DFT-PBEsol gives SrCaMn₂O₆ in P4/mmm, no. 123 (remark: not the ground state) an atomic volume of 10.6 Å³ per atom.
DFT-PBEsol gives Rb₂SnGeBr₆ in P4/mmm, no. 123 an atomic volume of 35.3 Å³ per atom.
DFT-PBEsol gives HfV₂Si₆ in C222, no. 21 an atomic volume of 13.7 Å³ per atom.
DFT-PBEsol predicts that Cu4SnSiO8 in P2/m has an atomic volume of 10.1 Å³ per atom.
DFT-PBEsol gives Ti₂GaAl in Cmmm, no. 65 ((100) plane strained biaxially by -1.5%) an atomic volume of 15.2 Å³ per atom.
DFT-PBEsol predicts that Be₂Si in Fm3̄m, no. 225 has an atomic volume of 12.1 Å³ per atom.
r2SCAN+SOC gives cubic PbTiO3 in Pm-3m an atomic volume of 12.1 Å³ per atom. Experiment gives PbTiO3 (P4mm) a volume of 12.68 Å³/atom (298 K, diffraction).
DFT-PBE gives GdFePt in Imma (+1.2% biaxial strain in the (001) plane) an atomic volume of 18.1 Å³ per atom.
SevenNet-0 (machine-learned potential) gives SnSiGe₂O₈ in P1̄, no. 2 an atomic volume of 10.0 Å³ per atom.
vdW-DF-cx gives ilmenite-type lithium niobate an atomic volume of 11.2 Å³ per atom. In the lab, LiNbO3 (R-3) shows a volume of 11.26 Å³/atom (diffraction).
DFT-PBEsol gives BaPbSn₂O₆ in P4/mmm, no. 123 (P = 5 GPa) an atomic volume of 13.4 Å³ per atom.
PBE+U gives Ca₃TbNiO₆ in R3̄c, no. 167 an atomic volume of 12.8 Å³ per atom.
DFT-PBE gives Hg₂SeTe in R3̄m, no. 166 (P = 1 GPa) an atomic volume of 26.2 Å³ per atom.
SevenNet-l3i5 (machine-learned potential) gives TlAu₇O₄ in C2/m, no. 12 an atomic volume of 19.0 Å³ per atom.
DFT-PBEsol predicts that Pb₅SnS₄Se₂ in P1, no. 1 ((001) plane strained biaxially by +0.5%) has an atomic volume of 26.5 Å³ per atom.
bond-order (force field) predicts that zinc-blende GaAs in F-43m (+1.5% biaxial strain in the (110) plane) has an atomic volume of 23.2 Å³ per atom. In the lab, unstrained GaAs (F-43m) shows a volume of 22.59 Å³/atom (diffraction).
DFT-PBE predicts that hexagonal Y2O2S in P-3m1 (-1% biaxial strain in the (11-20) plane) has an atomic volume of 16.4 Å³ per atom.
DFT-PBE predicts that η2-AlCu in C2/m, no. 12 ((100) plane strained biaxially by +0.8%) has an atomic volume of 14.3 Å³ per atom. In experiments on unstrained AlCu (C2/m), the volume is 14.03 Å³/atom (diffraction).
PBE+D3(BJ) gives MgCu2 in I4/mmm (-3% uniaxial strain along [100]) an atomic volume of 13.5 Å³ per atom. Measurements on unstrained MgCu2 (Fd-3m) find a volume of 14.42 Å³/atom (diffraction).
DFT (LDA) gives MgZn₂Se₃ in P3m1, no. 156 an atomic volume of 23.1 Å³ per atom.
DFT (r2SCAN) predicts that Al2AsSb in P-4m2 (-2% biaxial strain in the (001) plane) has an atomic volume of 25.5 Å³ per atom.
DFT-PBE gives Al₃B₄N₆P in Imm2, no. 44 ((100) plane strained biaxially by +3%) an atomic volume of 9.0 Å³ per atom.
DFT-PBE gives RuIrSi₂ in P2₁, no. 4 an atomic volume of 13.5 Å³ per atom.
DFT-PBE gives hafnium diboride in P6/mmm, no. 191 (P = 16 GPa) an atomic volume of 9.4 Å³ per atom. When HfB2 (P6/mmm) at ambient pressure is measured, the volume is 9.90 Å³/atom (diffraction).
DFT-PBE predicts that Mn₃Fe₃Sn₂N₂ in P4̄m2, no. 115 has an atomic volume of 12.0 Å³ per atom.
DFT (LDA) gives GeSi7 in R3m an atomic volume of 20.3 Å³ per atom.
PET-OMAD-S (machine-learned potential) gives W₄N₃ in I4/mmm, no. 139 (P = 8 GPa) an atomic volume of 10.7 Å³ per atom.
PET-OMat-S+D3(BJ) (machine-learned potential) predicts that MgSn2O3 in P21/m (-1.2% uniaxial strain along [010]) has an atomic volume of 17.1 Å³ per atom.
rigid-ion Morse (force field) predicts that h-magnesium oxide in P6₃/mmc, no. 194 ((112̄0) plane strained biaxially by -0.8%) has an atomic volume of 11.2 Å³ per atom. In the lab, unstrained MgO (Fm-3m) shows a volume of 9.34 Å³/atom (300 K, diffraction).
PET-OMat-S (machine-learned potential) predicts that In₄GaP₂Sb₃ in R3m, no. 160 (uniaxially strained by +1.6% along [0001]) has an atomic volume of 31.3 Å³ per atom.
MACE-MPA-0 (machine-learned potential) predicts that InBa₂NbO₆ in P4/mmm, no. 123 has an atomic volume of 15.0 Å³ per atom.
DFT (r2SCAN) gives Nb₃AsP₂ in Cm, no. 8 (Cm configuration, 50% heteroatomic pairs) an atomic volume of 16.5 Å³ per atom.